DFT results

YSc$_6$InN$_8$ (Pmm2), -0.75% biaxial strain in the (001) plane / MACE-MPA-0 (machine-learned potential) / energy relative to the unstrained cell: 1.831 meV/atom / mean in-plane stress, positive in tension: -3.263 GPa
MgZnO$_2$ (P3m1), P3m1 order with 38% unlike pairs / PBEsol / volume: 11.9 Å³ per atom
KTaO$_3$ (potassium tantalum oxide) (Cmcm) / PBE / computed band gap: 4.14 eV [measured: KTaO3 (Pm-3m): band gap = 3.5 eV (powder, diffuse reflectance)]
Ni2InAl3 (Fmm2) / PBEsol / density: 5.864 g/cm³ / mean distance to the nearest neighbour: 2.506 Å / lattice constant a: 4.978 Å / lattice constant b: 8.587 Å / lattice constant c: 8.298 Å / mean distance from the Ni site to its 10 nearest neighbours: 2.528 Å